Computed values

Within SevenNet-l3i5 (machine-learned potential), Zr$_{3}$Mo$_{3}$C$_{4}$Si$_{2}$ (P-3m1) is found to have a heat of formation of -0.48 eV atom⁻¹.

Within rev-vdW-DF2, HfSnS$_{2}$Se$_{2}$ (Pm) is found to have a heat of formation of -0.91 eV atom⁻¹.

Within DFT (r2SCAN), hafnium tin oxide (HfSn$_{3}$O$_{8}$) (I-42m) is found to have a unit cell dimension a of 5.042 Å, a length of lattice vector c of 10.71 Å, a crystal density of 8.080 g/cm^3 and a ⟨d$_{NN}$⟩ of 2.016 Å.

Within DFT-PBEsol, Bi2RuVO6 (P4/mmm) (at 12 GPa) is found to have a unit cell dimension a of 5.359 Å, a length of lattice vector c of 3.896 Å, a crystal density of 9.884 g/cm^3, a ⟨d$_{NN}$⟩ of 2.047 Å, a minimum distance from Bi to its nearest neighbors of 2.679 Å and a longest Bi bond length in the first coordination shell of 2.718 Å.

Within DFT-PBE, nickel cobalt silicide (NiCo$_{2}$Si$_{2}$) (P3m1) (constrained to the NiCo$_{2}$Ge$_{2}$ lattice) is found to have a DOS near E$_{F}$ (about ±0.2 eV) of 0.943 states/eV per atom.

Ru5Si3 (Pbam) (-0.8% biaxial strain in the (001) plane) was studied in PET-OMat-S (machine-learned potential), where its V/N equals 13.0 Å^3/atom.

bcc Fe (Im-3m) (-1.2% uniaxial strain along [001]) was studied in DFT-PBE, where its DOS near E$_{F}$ (about ±0.2 eV) equals 0.930 states/eV per atom, its average electron speed at the Fermi level equals 4.235 10⁵ m/s, its spin polarization P close to the Fermi level equals 45.13 % and its largest local spin magnetic moment μ$_{spin}$ equals 2.132 Bohr magnetons. When unstrained Fe (Im-3m) is measured, the ordered moment is 2.2 μB (for Fe, neutron scattering).

ZnCdSn2O6 (Cm) was studied in PBE+D3(BJ), where its calculated minimum direct band gap equals 1.082 eV.

lutetium iron cobalt carbide (Lu$_{2}$FeCoC$_{2}$) (Pmmm) (under biaxial strain of -1.2% in the (100) plane) was studied in DFT-PBEsol, where its V/N equals 13.5 Å^3/atom.

Within MACE-MPA-0 (machine-learned potential), ScZr3Al12 (P4mm) (remark: without LO-TO splitting) is found to have a highest optical phonon frequency at Γ of 346 cm⁻¹.

GaAl3N4 (Pm) (+2% biaxial strain in the (010) plane) was studied in DFT-PBEsol, where its V/N equals 11.0 Å^3/atom.

scandium indium gallium oxide (ScIn$_{2}$GaO$_{6}$) (R3) (under biaxial strain of +2.4% in the (0001) plane) was studied in MACE-MPA-0 (machine-learned potential), where its total energy per atom referenced to zero strain equals 13.21 meV atom⁻¹ and its half-trace of the in-plane stress tensor (compression negative) equals 7.167 GPa.

lanthanum yttrium scandium oxide (La$_{2}$YScO$_{6}$) (Amm2) (at 10 GPa) was studied in DFT-PBEsol, where its longest La bond length in the first coordination shell equals 2.560 Å and its volumetric strain equals -6.201 %.

Within rVV10, Ti2PtPdSi4 (Pm) (-2.4% biaxial strain in the (100) plane) is found to have a DOS near E$_{F}$ (about ±0.2 eV) of 0.514 states/eV per atom, a total energy per atom referenced to zero strain of 4.956 meV atom⁻¹ and a half-trace of the in-plane stress tensor (compression negative) of -2.231 GPa.

NiAs-type MnSe (P6$_{3}$/mmc) (under biaxial strain of +1% in the (0001) plane) was studied in PET-OMat-S (machine-learned potential), where its V/N equals 19.5 Å^3/atom. As measured, unstrained MnSe (P63mc) has a volume of 24.70 Å³/atom (diffraction).

B2 CoAl (Pm-3m) was studied in EAM (force field), where its V/N equals 13.1 Å^3/atom.

Within DFT-PBE, lutetium yttrium oxide (LuYO$_{3}$) (P3m1) is found to have a total (electronic + ionic) dielectric constant of 21.3.

barium iron niobium oxide (Ba$_{2}$FeNbO$_{6}$) (Fm-3m) was studied in DFT (LDA) (remark: doubtful: it includes the strain energy of another functional's geometry), where its heat of formation equals -2.97 eV atom⁻¹.

nickel platinum silicide (Ni$_{4}$Pt$_{2}$Si$_{3}$) (Amm2) (-0.5% [010] uniaxial strain) was studied in MACE-MPA-0 (machine-learned potential), where its V/N equals 12.6 Å^3/atom.

Ru2CuAl6 (C2/m) was studied in optB88-vdW (remark: without LO-TO splitting), where its highest optical phonon frequency at Γ equals 418 cm⁻¹.

Within DFT-PBE, GeS (R3m) ([0001] axis strained by +2%, remaining dimensions unchanged) is found to have a total energy per atom referenced to zero strain of 0.845 meV atom⁻¹ and an applied uniaxial stress (σ > 0 for tension) of 0.631 GPa.

A sheet of BiSbSe2Te (+2% biaxial strain in its plane) was studied in optB86b-vdW, where its electron affinity (EA) equals 5.18 eV.

In$_{4}$GaAs$_{2}$Bi$_{3}$ (I-4m2) (constrained to the In$_{4}$GaAs$_{2}$Sb$_{3}$ lattice) was studied in hybrid DFT (HSE06), where its calculated VBM–CBM gap equals 0.00 eV.

Ga3AlAs4 (Pmm2) was studied in DFT-PBEsol, where its V/N equals 23.0 Å^3/atom.